Crystal & Symmetry & Case & Method & Theoretical lowest direct bandgap [eV] & lab value \\
\hline
Cs2SrZn2S4 & C2/m & - & DFT (LDA) & 2.174 & - \\
Ag3PS4 & I-42m & -3% biaxial strain in the (001) plane & evGW@r2SCAN & 2.738 & unstrained Ag3PS4 (Pmn21): band gap 2.43 eV (powder, diffuse reflectance) \\